orthorhombic Au4 Ba1 Sr1 (Immm, #71) was studied in PET-OMat-S (machine-learned potential) (remark: without LO-TO splitting), where its highest-frequency Γ mode without LO–TO splitting equals 116 cm⁻¹.
Within N12, lutetium incorporated on the yttrium sublattice in ThSi2-type YSi$_{2}$ (1 in 10) is found to have a near-Fermi-level density of states (DOS, window half-width ≈ 0.4 eV) of 0.439 states/eV per atom.
orthorhombic Mo5 Ta1 Ti2 (Fmmm, #69) was studied in r2SCAN+SOC, where its theoretical E$_{g}$ equals 0.00 eV.
Cadmium incorporated on the aluminum sublattice in trigonal Al1 O3 Sn1 (P$\bar{3}$1m, #162) (1 in 6) was studied in GGA-PBEsol, where its net spin magnetisation per cell equals 1 μB and its highest spin magnetic moment among all atomic sites equals 0.133 μB.
The neutral selenium self-interstitial in trigonal Cd6 S2 Se3 Te1 (P3m1, #156) (48-atom cell, from the pure elements) was studied in HSE (remark: doubtful: it includes the strain energy of another functional's geometry), where its formation energy equals 1.64 eV.
A neutral Zn vacancy (site 5 of 8) in Zn8S3Te5 (Pm) (32-atom cell) was studied in r²SCAN, where its mean outward relaxation of the nearest neighbours around the defect equals -0.073 Å and its maximum host-atom displacement Δr$_{max}$ equals 0.187 Å.
Within HSE, Mn substituting for Ru in RuPd7 (Fm-3m) (1 in 4) (remark: doubtful: the cells may be in different spin or electronic states, so their differences needn't come from the stated change) is found to have a near-Fermi-level density of states (DOS, window half-width ≈ 0.4 eV) of 0.528 states/eV per atom.
monoclinic Cu1 Ni3 (C2/m, #12) was studied in vdW-DF2, where its magnetic moment per atom equals 0.34 μ_B/atom.
Copper incorporated on the palladium sublattice (next to 4 Mn and 8 Pt) in monoclinic Mn1 Pd3 Pt4 (C2/m, #12) (1 in 12) was studied in HSE, where its near-Fermi-level density of states (DOS, window half-width ≈ 0.4 eV) equals 0.595 states/eV per atom, its spin polarization ratio near the Fermi energy equals -25.94 %, its net spin magnetisation per cell equals 26.34 μB and its highest spin magnetic moment among all atomic sites equals 4.282 μB.
A two-dimensional (2D) nanosheet of monoclinic Bi2 Sb4 Se4 Te5 (Cm, #8) (1 layer) was studied in rVV10, where its formation energy from the elements equals -0.12 eV/atom.
Indium incorporated on the tungsten sublattice in trigonal Mo3 Se7 Te1 W1 (P3m1, #156) (1 in 4) was studied in PET-OMat-S+D3(BJ) (machine-learned potential), where its substitution energy equals 3.58 eV.
Within MACE-MPA-0 (machine-learned potential), rock-salt CdS is found to have a volume of 20.9 Å³ per atom. In the lab, CdS (F-43m) shows a volume of 24.81 Å³/atom (diffraction).